compound & space group & system & functional & remark & result & lab value \\
\hline
ordered AgI0.75Cl0.25 & Pm-3m & - & GGA-PBEsol & - & shear modulus (Hill average) 12.95 GPa; Young's modulus (Hill average) 35.70 GPa; highest zone-centre vibration of the computed cell 124.5 cm⁻¹; Poisson's ratio (Hill average) 0.378; longitudinal speed of sound in a polycrystal 3.082 km/s; transverse speed of sound in a polycrystal 1.366 km/s & - \\
ordered Zr0.5Ti0.5V5 & C2/m & - & PET-OMat-S (machine-learned potential) & - & shear modulus (Hill average) 17.59 GPa; Young's modulus (Hill average) 50.66 GPa; highest zone-centre vibration of the computed cell 259.7 cm⁻¹; Poisson's ratio (Hill average) 0.440; longitudinal speed of sound in a polycrystal 5.143 km/s; transverse speed of sound in a polycrystal 1.688 km/s & - \\
AgCuIn2SeS3 & P1 & - & GGA-PBEsol & - & shear modulus (Hill average) 20.07 GPa; Young's modulus (Hill average) 54.68 GPa; highest zone-centre vibration of the computed cell 307.1 cm⁻¹; energy of mixing from AgCuIn2Se4 and AgCuIn2S4 in the I-4 structure 1.758 meV/atom; Poisson's ratio (Hill average) 0.362; longitudinal speed of sound in a polycrystal 4.230 km/s & - \\
LiAgSO4 & I-4 & - & PBEsol+D3 & - & shear modulus (Hill average) 3.57 GPa; Young's modulus (Hill average) 10.46 GPa; elastic constant C11 59.87 GPa; elastic constant C12 42.00 GPa; elastic constant C13 47.75 GPa & - \\
ordered Cd0.25Zn0.75S0.5Te0.5 & R3m & - & Stillinger-Weber (force field) & - & shear modulus (Hill average) 30.90 GPa; Young's modulus (Hill average) 82.80 GPa; elastic constant C11 147.9 GPa; elastic constant C12 73.69 GPa; elastic constant C13 56.63 GPa; elastic constant C33 115.4 GPa & - \\
ordered MnCoHf0.5Zr0.5Si2 & C222 & - & PET-OMat-S (machine-learned potential) & - & shear modulus (Hill average) 72.71 GPa; Young's modulus (Hill average) 191.4 GPa; highest zone-centre vibration of the computed cell 478.8 cm⁻¹; Poisson's ratio (Hill average) 0.317; longitudinal speed of sound in a polycrystal 6.091 km/s; transverse speed of sound in a polycrystal 3.156 km/s & - \\
Ni5PtB6 & Cm & - & PET-OMat-S (machine-learned potential) & - & shear modulus (Hill average) 55.62 GPa; Young's modulus (Hill average) 151.9 GPa; highest zone-centre vibration of the computed cell 741.1 cm⁻¹; energy of mixing from PtB and NiB in the R-3m structure 7.109 meV/atom; Poisson's ratio (Hill average) 0.365; longitudinal speed of sound in a polycrystal 5.658 km/s & - \\
K2Cd2SSe2 & C2/m & - & PET-OMAD-S (machine-learned potential) & - & shear modulus (Hill average) 8.16 GPa; Young's modulus (Hill average) 21.63 GPa; Poisson's ratio (Hill average) 0.325; longitudinal speed of sound in a polycrystal 2.799 km/s; transverse speed of sound in a polycrystal 1.425 km/s; elastic Debye temperature 154.6 K & - \\
ordered FrCs0.5K1.5Cl3 & C2/m & - & PET-MAD-S 1.6+D3(BJ) (machine-learned potential) & - & shear modulus (Hill average) 8.05 GPa; Young's modulus (Hill average) 20.81 GPa; Poisson's ratio (Hill average) 0.293; longitudinal speed of sound in a polycrystal 2.837 km/s; transverse speed of sound in a polycrystal 1.535 km/s; elastic Debye temperature 153.3 K & - \\
ordered Mg0.25Hg0.5Zn0.25Te & P-4m2 & - & DFT-LDA & - & shear modulus (Hill average) 15.73 GPa; Young's modulus (Hill average) 42.40 GPa; elastic constant C11 73.25 GPa; elastic constant C12 27.01 GPa; elastic constant C13 39.78 GPa & - \\
Cu2HgSiSe4 & I-42m & - & GGA-PBEsol & - & shear modulus (Hill average) 25.07 GPa; Young's modulus (Hill average) 67.14 GPa; elastic constant C11 92.25 GPa; elastic constant C12 60.03 GPa; elastic constant C13 59.17 GPa; elastic constant C33 84.83 GPa & - \\
indium arsenate & I4_1/a & - & DFT-LDA & - & shear modulus (Hill average) 54.79 GPa; Young's modulus (Hill average) 148.6 GPa; elastic constant C11 310.2 GPa; elastic constant C12 150.6 GPa; elastic constant C13 121.4 GPa & - \\
NaBi2 & Fd-3m & - & MACE-MPA-0 (machine-learned potential) & - & shear modulus (Hill average) 7.14 GPa; Young's modulus (Hill average) 19.88 GPa; elastic constant C11 36.17 GPa; elastic constant C12 27.82 GPa; elastic constant C44 10.24 GPa; Poisson's ratio (Hill average) 0.392 & - \\
ordered Hg0.25Zn0.75Se0.5Te0.5 & P3m1 & - & GGA-PBEsol & - & shear modulus (Hill average) 20.08 GPa; Young's modulus (Hill average) 53.33 GPa; elastic constant C11 76.64 GPa; elastic constant C12 38.94 GPa; elastic constant C13 33.59 GPa; elastic constant C33 102.0 GPa & - \\
ordered Cd0.8Hg0.2Se0.4Te0.6 & Imm2 & - & Stillinger-Weber (force field) & - & shear modulus (Hill average) 21.82 GPa; Young's modulus (Hill average) 56.61 GPa; Poisson's ratio (Hill average) 0.297; longitudinal speed of sound in a polycrystal 3.458 km/s; transverse speed of sound in a polycrystal 1.859 km/s; elastic Debye temperature 196.1 K & - \\
palladium & - & - & PET-OMAD-S (machine-learned potential) & - & shear modulus (Hill average) 32.33 GPa; Young's modulus (Hill average) 92.18 GPa; elastic constant C11 219.8 GPa; elastic constant C12 198.9 GPa; elastic constant C44 65.59 GPa; Poisson's ratio (Hill average) 0.425 & shear modulus 43 GPa (polycrystal), Young's modulus 112 GPa, C11 227.1 GPa (single crystal, 300 K), C12 176 GPa (single crystal, 300 K), C44 71.7 GPa (single crystal, 300 K, adiabatic), Poisson's ratio 0.393 (polycrystal, static optical interferometry) \\
ordered Ba2SiSe1.5S2.5 & P1 & - & GGA-PBEsol & - & shear modulus (Hill average) 15.36 GPa; Young's modulus (Hill average) 39.38 GPa; highest zone-centre vibration of the computed cell 522.3 cm⁻¹; energy of mixing from Ba2SiSe4 and Ba2SiS4 in the P21/m structure 17.13 meV/atom; Poisson's ratio (Hill average) 0.282; longitudinal speed of sound in a polycrystal 3.392 km/s & - \\
MoNiAl & P-6m2 & - & HSE & doubtful & shear modulus (Hill average) 85.47 GPa; Young's modulus (Hill average) 218.3 GPa; elastic constant C11 266.2 GPa; elastic constant C12 122.0 GPa; elastic constant C13 91.57 GPa; elastic constant C33 330.5 GPa & - \\
ordered Al0.25Ga0.75P0.75As0.25 & Pm & - & r²SCAN & - & shear modulus (Hill average) 53.08 GPa; Young's modulus (Hill average) 131.7 GPa; Poisson's ratio (Hill average) 0.240; Vickers hardness (empirical estimate) 8.016 GPa; longitudinal speed of sound in a polycrystal 6.222 km/s & - \\
ordered Si0.5Ge0.125Sn0.375 & P2 & - & HSE & - & shear modulus (Hill average) 45.44 GPa; Young's modulus (Hill average) 111.7 GPa; Poisson's ratio (Hill average) 0.229; Vickers hardness (empirical estimate) 6.861 GPa; longitudinal speed of sound in a polycrystal 5.412 km/s; transverse speed of sound in a polycrystal 3.208 km/s & - \\
BaTiAs2O8 & P-3 & - & GGA-PBEsol & - & shear modulus (Hill average) 30.14 GPa; Young's modulus (Hill average) 72.86 GPa; elastic constant C11 84.59 GPa; elastic constant C12 8.18 GPa; elastic constant C13 30.94 GPa & - \\
BaAs & P-6m2 & - & SG4 & - & shear modulus (Hill average) 16.53 GPa; Young's modulus (Hill average) 42.91 GPa; elastic constant C11 67.47 GPa; elastic constant C12 41.60 GPa; elastic constant C13 15.06 GPa; elastic constant C33 51.60 GPa & - \\
AlBAsSb & R3m & - & SevenNet-0 (machine-learned potential) & doubtful: it relaxed to a cell whose proportions differ from the given one's by over 8% & shear modulus (Hill average) 17.47 GPa; Young's modulus (Hill average) 48.40 GPa; elastic constant C11 89.19 GPa; elastic constant C12 45.10 GPa; elastic constant C13 79.73 GPa; elastic constant C33 122.5 GPa & - \\
pyrite-type ruthenium disulfide & Pa-3 & at 9 GPa & r²SCAN & - & shear modulus (Hill average) 144.6 GPa; Young's modulus (Hill average) 357.4 GPa; elastic constant C11 502.4 GPa; elastic constant C12 87.54 GPa; elastic constant C44 113.2 GPa & - \\